DFT results

tetragonal La4P3Se in I4/mmm
functional: GAM
volume: 28.5 Å³/atom

cubic Ir2SnPb3 in Pn-3m
functional: DFT-PBEsol
volume: 23.4 Å³/atom

tetragonal AcAgOTe in P4/nmm
functional: TM
volume: 22.9 Å³/atom

Zn6SnO8 in Fm-3m
functional: SevenNet-l3i5 (machine-learned potential)
volume: 11.2 Å³/atom

cubic CaY2O4 in Fd-3m
functional: r2SCAN+D3(BJ)
volume: 15.7 Å³/atom

W2Mo2S7Se in P3m1, -0.75% biaxial strain in the (0001) plane
functional: r2SCAN+D3(BJ)
volume: 18.0 Å³/atom

ZrNi2Si2 in I4/mmm, +1.2% biaxial strain in the (001) plane
functional: r2SCAN+SOC
volume: 13.7 Å³/atom
observed: unstrained ZrNi2Si2 (I4/mmm): volume 13.61 Å³/atom (diffraction)

hexagonal Sc6RuP2 in P-62m
functional: hybrid DFT (HSE06)
volume: 19.3 Å³/atom